Computed values

| Crystal | Space group | System | Method | Remark | Result | experiment |
|---|---|---|---|---|---|---|
| Cr2Al | I4/mcm | - | r2SCAN | - | volume per atom 13.2 Å³/atom | - |
| Nb-Mo-Cu-Al compound NbMoCu₃Al₃ | #25 | - | MACE-MPA-0 (machine-learned potential) | - | volume per atom 14.7 Å³/atom | - |
| C₁₀H₁₄N₄NiO₁₀ | #2 | - | PBEsol+SOC | - | net magnetic moment μ 0.05 μB/atom | - |
| CsCl-type CoFe | - | uniaxially strained by -0.8% along [001] | HSE06 | - | net magnetic moment μ 2.47 μB/atom | unstrained Fe0.5Co0.5 (Pm-3m): saturation moment per atom 2.42 μB (magnetization) |
| Sc-Ag compound Sc₃Ag₂ | #139 | - | HISS | - | volume per atom 21.5 Å³/atom | - |
| Ca₂TiBiO₆ (calcium titanium bismuth oxide) | #146 | - | MACE-MPA-0 (machine-learned potential) | - | elastic constant C44 32.54 GPa; Hill-averaged Poisson ratio 0.323; isotropic aggregate VP 5.325 km/s; S-wave velocity of the polycrystalline material 2.724 km/s; elastic Debye temperature θD 378.1 K | - |
| Br5 Cl1 Cr1 Cs2 | #107 | ferromagnetic | WC | doubtful: it includes the strain energy of another functional's geometry | enthalpy of formation -1.34 eV per atom | - |
| Mg-Pd-Au compound MgPd₄Au₄ | #139 | - | PET-OMat-S (machine-learned potential) | - | volume per atom 16.5 Å³/atom | - |